Simulation summary

formula & space group & system & functional & remark & calculated minimum direct band gap [eV] & experiment \\
\hline
tetragonal YSiGeNbS$_{8}$ & I-4m2 & - & HSE06@PBE & - & 1.891 & - \\
rhombohedral SrHfC$_{3}$N$_{6}$ & R3 & +1.5% shear strain between [0001] and [1-100] & PBE0@PBE & - & 5.784 & - \\
orthorhombic Ta$_{2}$O$_{5}$ & Pbam & - & PBE0@PBE & - & 5.549 & Ta2O5 (Amm2): band gap = 4.0 eV (powder, diffuse reflectance) \\
CdI2-type MgI$_{2}$ & - & - & HSE06@PBE & - & 4.746 & - \\
trigonal Mg$_{2}$Zn$_{2}$S$_{3}$Se & P3m1 & - & LDA & - & 1.765 & - \\
NiO2 & Fd-3m & -2% biaxial strain in the (001) plane & LDA & doubtful: the k-points may have missed a band edge, or a crossing of bands & 1.070 & - \\
monoclinic ordered Ge$_{0.75}$Si$_{0.25}$ & C2/m & +1% uniaxial strain along [001] & GFN1-xTB (tight binding) & doubtful: the gap is so narrow that the bands may be crossed or inverted & 0.103 & - \\
trigonal InGaAlP$_{3}$ & P3m1 & +2% biaxial strain in the (0001) plane, other dimensions held & r2SCAN & - & 1.338 & - \\
CsAlO2 & Fd-3m & +2% biaxial strain in the (001) plane & WC & - & 4.204 & - \\
spinel MnIn$_{2}$O$_{4}$ & - & - & LDA & doubtful: the gap is so narrow that the bands may be crossed or inverted & 0.110 & - \\
monoclinic HfGe$_{2}$SiO$_{8}$ & Pm & - & r²SCAN+rVV10 & - & 2.495 & - \\
GaY2N3 & P3m1 & - & PBEsol & - & 0.912 & - \\